compound; symmetry; theory; volume per atom [Å³ per atom]; measured
PdAs2; C2/c; PET-OMat-S (machine-learned potential); 20.5; PdAs2 (Pa-3): volume 17.81 Å³/atom (diffraction)
MgCd2Cl6; P-31m; PET-OMAD-S+D3(BJ) (machine-learned potential); 22.5; -
Ga4BiSb3; I4mm; DFT-LDA; 24.6; -
Zn2SSe; R3m; GGA-PBEsol; 20.7; -
Na6ZnSn2; C2/m; GGA-PBE; 28.8; volume 28.26 Å³/atom (293 K, diffraction)
TiCl4; C2/c; PBE+D3(BJ); 24.6; TiCl4 (P21/c): volume 29.62 Å³/atom (150 K, diffraction)
Al2WMo3; P2/m; SevenNet-0 (machine-learned potential); 15.8; -
SnBi; Cmce; GGA-PBEsol; 28.7; -